Calculated properties

Q: What does SevenNet-0 (machine-learned potential) give for rhombohedral lanthanum aluminate in R-3c, #167 (at p = 3 GPa)?
A: The cell volume per atom is 11.0 Å³ per atom.
In the lab, LaAlO3 (R-3c) at ambient pressure shows a volume of 11.05 Å³/atom (diffraction).